Simulation summary

compound & space group & system & method & remark & result & experiment \\
\hline
Li2 Pb2 Te3 & Pnma & - & r2SCAN+rVV10 & - & formation enthalpy -0.67 eV atom⁻¹ & - \\
Be2 Cl6 Mg1 & Ccce & - & r2SCAN+rVV10 & - & volumetric mass density 2.19 g cm⁻³; crystal binding energy relative to isolated atoms 3.77 eV atom⁻¹ & - \\
Cd4 K1 P3 & R-3m & - & r2SCAN+rVV10 & - & V/N 24.1 Å3/atom & volume 24.20 Å³/atom (200 K, diffraction) \\
Ge1 La1 Ru1 Si1 & Cmcm & - & r²SCAN & - & formation enthalpy -0.91 eV atom⁻¹ & - \\
Cl6 I2 Sn1 & P-1 & element: Sn & r2SCAN, calibrated & - & ¹¹⁹Sn Mössbauer isomer shift 0.96 mm/s & - \\
Br1 F1 Pb1 & P4/nmm & - & HSE & - & V/N 23.2 Å3/atom & volume 22.10 Å³/atom (diffraction) \\
SnSbTe & P-3m1 & - & r²SCAN & - & V/N 35.0 Å3/atom & - \\
CsCl-type CsH & Pm-3m & - & r²SCAN & - & formation enthalpy -0.25 eV atom⁻¹ & CsH (Fm-3m): formation enthalpy -54.19 kJ/mol, or -0.2808 eV/atom (powder, 298.15 K, National Bureau of Standards evaluation of thermochemical measurements) \\
Au5 Sr1 & P6/mmm & - & r²SCAN & - & formation enthalpy -0.48 eV atom⁻¹ & - \\
Ga2 O3 & Cmc21 & - & r2SCAN+rVV10 & without LO-TO splitting & ω_max(Γ) 880 cm-1 & Ga2 O3 (monoclinic beta, C2/m): highest zone-centre phonon 766.9 cm⁻¹ (single crystal, 293 K, polarized micro-Raman) \\
CaMn2P2 & P-3m1 & - & HSE & - & calculated E_gap 0.78 eV & - \\
N6 Sr1 & Fddd & - & r²SCAN & - & magnetization M 0.00 μB per atom & - \\
antiperovskite Rb3OBr & - & - & r2SCAN+rVV10 & - & formation enthalpy -1.46 eV atom⁻¹ & - \\
ThTeSeI2 & C2/m & - & vdW-DF3-opt2 & - & V/N 37.4 Å3/atom & - \\
Ba5 Cl4 Se3 & R-3m & - & r2SCAN+rVV10 & - & volumetric mass density 4.32 g cm⁻³; energy relative to competing phases 35 meV atom⁻¹; crystal binding energy relative to isolated atoms 4.72 eV atom⁻¹ & - \\
ThCl3 & P63/m & - & HSE & - & volumetric mass density 4.85 g cm⁻³ & - \\
Nb2 Os1 & I4/mmm & - & r²SCAN & - & volumetric mass density 12.49 g cm⁻³; energy relative to competing phases 71 meV atom⁻¹; crystal binding energy relative to isolated atoms 7.23 eV atom⁻¹; DOS at the Fermi level 0.61 per eV per atom & - \\
F9 Hg6 P1 Te4 & I4/m & - & r2SCAN with independent particles and HSE06's gap, at long wavelengths & - & zero-frequency birefringence at the independent-particle level 0.043; independent-particle refractive index in the long-wavelength limit 2.26 & - \\
rhombohedral YOF & R-3m & temperature: 300, grain: 20 & r²SCAN & - & lattice contribution to the thermal conductivity at room temperature, maximized over direction (Boltzmann equation, r2SCAN functional) 8.45 W/m-K; isotopically pure average lattice thermal conductivity at room temperature (r2SCAN, BTE) 7.58 W/m-K; four-phonon contribution to the total scattering rate of heat-carrying phonons at room temperature (BTE, r2SCAN) 5 %; Λ at κ_cum/κ_L = 0.5 (r2SCAN phonon BTE, 300 K) 20.2 nm & - \\
Ca1 Cs2 H6 Pb1 & P4/mmm & - & r2SCAN with independent particles and r2SCAN's gap, where absorption reaches 1 per μm & - & threshold energy hν for an absorption coefficient of 1 per micron 0.42 eV & - \\
Cl5 Cs1 Sn2 & Ima2 & - & r2SCAN+rVV10 & - & V/N 30.2 Å3/atom & Cl5 Cs1 Sn2 (I4/mcm): volume 30.91 Å³/atom (diffraction) \\
As2 K1 O7 Y1 & C2 & - & HSE & - & calculated E_gap 5.89 eV & - \\
β-GaS & P63/mmc & - & PBEsol, with the gap widened to HSE06's & - & optical dielectric constant ε_∞ with the gap opened to match HSE06 5.8; static dielectric constant with the band gap corrected to the HSE06 value 8.0 & - \\
C3 Co1 N3 Ra3 & P63/m & - & r²SCAN & - & V/N 22.1 Å3/atom & - \\